DFT results

compound  space group  system  method  remark  result  experimental value
MgLiP  P-62m  (10-10)-oriented surface, 11.3 Å film  GGA-PBEsol  -  CBM depth below vacuum 3.3 eV  -
vanadium diselenide (VSe2)  P-3m1  isolated sheet, 4 layers  vdW-DF-cx  not the ground state  total magnetic moment per atom 0.0 μB per atom  -
Ti4C3N  Pm-3m  Bi atom occupying a Ti lattice site (next to 4 C and 2 N), 1 in 16  DFT-LDA  doubtful: it includes the strain energy of another functional's geometry  energy of substitution 9.9 eV  -
sodalite-type tetracalcium trialuminate  -  -  GGA-PBEsol  -  volume per atom 15 Å^3/atom  volume = 15.12 Å³/atom (diffraction)
zirconium nitride (ZrN)  I4/mmm  under -0.75% of biaxial strain in the (001) plane  DFT-LDA  -  density of electronic states g(E) within roughly 0.4 eV on either side of the Fermi level 0.311 states/eV per atom  -
Sm-type lithium  -  Cd on a lattice site (site 2 of 2), 1 in 48  GGA-PBEsol  -  lattice parameter a 3.067 angstrom; c 22.22 angstrom; mean distance between the dopant and its 12 nearest neighbours 2.979 angstrom; volumetric strain based on volume per atom -1.443 %  -
NbFeSb  F-43m  (110) surface, 16.8 Å film  r2SCAN+rVV10  doubtful  surface formation energy 2.4 J m-2  -
CrB-type niobium monoboride  Cmcm  (001)-oriented surface, 7.9 Å film  GGA-PBE  -  workfunction 3.5 eV  NbB (Cmcm): work function = 3.61 eV (298 K)
HgTiO2Cl2  -  isolated sheet  DFT-LDA  doubtful  CBM depth below vacuum 6.0 eV  -
vacancy-ordered double perovskite rubidium hexachloropalladate  -  (111)-oriented surface, 11.4 Å film  GGA-PBEsol  -  CBM depth below vacuum 5.3 eV  -
stishovite (silica)  -  (100)-oriented surface, 10.6 Å film  GGA-PBE  -  surface formation energy 1.0 J m-2  SiO2 (phase not stated): mean surface energy = 0.287 J/m² (surface free energy in vacuo)
zinc-blende ZnS  -  (110)-oriented surface, 5.7 Å film  PBE+D3(BJ)  doubtful: it includes the strain energy of another functional's geometry  surface formation energy 0.8 J m-2  -
anhydrite (calcium sulfate)  -  -  r²SCAN  -  lattice parameter a 7.006 angstrom; b lattice parameter 6.204 angstrom; c 7.011 angstrom; volumetric mass density 2.967 g/cm3; average nearest-neighbor distance 1.624 angstrom; shortest nearest-neighbor distance 1.479 angstrom  a = 6.992, b = 6.24, c = 6.999 Å (diffraction, on the paper's own axes), density = 2.98 g/cm³ (anhydrite, specific gravity)
CrGe2SeS2  Immm  -  DFT-LDA  -  ΔE_f -0.3 eV/atom  -
BiSb3Sn4O14  R-3m  -  GGA-PBE  -  ΔE_f -1.3 eV/atom  -
MoSeS  C2/m  sheet, 2 layers  DFT-LDA  -  ionization potential (IP) 5.5 eV  -